DFT results

MnCo2Pd4Pt [Fmm2] | PBEsol+DMFT | largest long-lived d-shell local moment in the paramagnetic state 4.091 Bohr magnetons | maximum instantaneous local moment of a d shell 4.173 Bohr magnetons
zinc metagermanate (ZnGeO3) [Pnma, No. 62] | HSE06 | calculated min. direct gap 3.907 eV | median of the energy distribution of optical transitions 11.79 eV
MnCr2SiSe6 [R3, No. 146], under biaxial strain of +2% in the (0001) plane | PBEsol | electronic DOS in a window of about ±0.2 eV centered on the Fermi energy 0.388 states/eV per atom | DOS spin polarization near EF 54.85 % | maximum spin magnetic moment on a single atom 3.561 Bohr magnetons | total energy per atom referenced to zero strain 6.000 meV atom⁻¹ | mean in-plane stress σ∥ (positive = tensile) 2.450 GPa
VNbO5 [P4/nmm], -0.75% uniaxial strain along [100] | optB88-vdW | calculated band gap 1.29 eV
B2 CoFe [Pm-3m, No. 221] | PBEsol | V/N 11.0 Å³ per atom; vs expt.: volume = 11.66 Å³/atom (diffraction)
MnGa2SbO8 [Cmmm], at 15 GPa | r²SCAN+rVV10 | magnetic moment 0.17 μB/atom
FeB-type titanium monoboride, under biaxial strain of +1.2% in the (010) plane | r2SCAN | V/N 10.8 Å³ per atom; vs expt.: unstrained TiB (Pnma): volume = 10.67 Å³/atom (diffraction)
Rb3NiH6 [Fm-3m, No. 225] | PBEsol | ΔEf -0.16 eV/atom
BF2 [Fm-3m, No. 225] | r²SCAN+rVV10 | electronic DOS in a window of about ±0.2 eV centered on the Fermi energy 0.675 states/eV per atom | average band velocity magnitude at EF 2.196 10⁵ m/s | energy difference ΔE with respect to the P21/c phase 2343 meV atom⁻¹
Ti2VPtN [P4/mmm, No. 123], under biaxial strain of -0.5% in the (110) plane | r2SCAN | lattice parameter a 4.124 Å | unit-cell parameter c 3.824 Å | ρ_calc 9.084 g/cm³ | average nearest-neighbor distance 2.152 Å | shortest center-to-vertex distance in the N coordination polyhedron 1.912 Å | largest N–ligand distance in the first coordination shell 2.062 Å
ordered In0.5Ga0.5P [Pmm2, No. 25] | HSE06 | calculated band gap 0.00 eV; vs expt.: In0.5Ga0.5P (alloy, F-43m): band gap = 1.9 eV (298 K, direct, random alloy (disordered Ga/In))
α-sodium monouranate, sheared by +1.5% between the [010] and [100] axes | HSE06 | calculated band gap 3.86 eV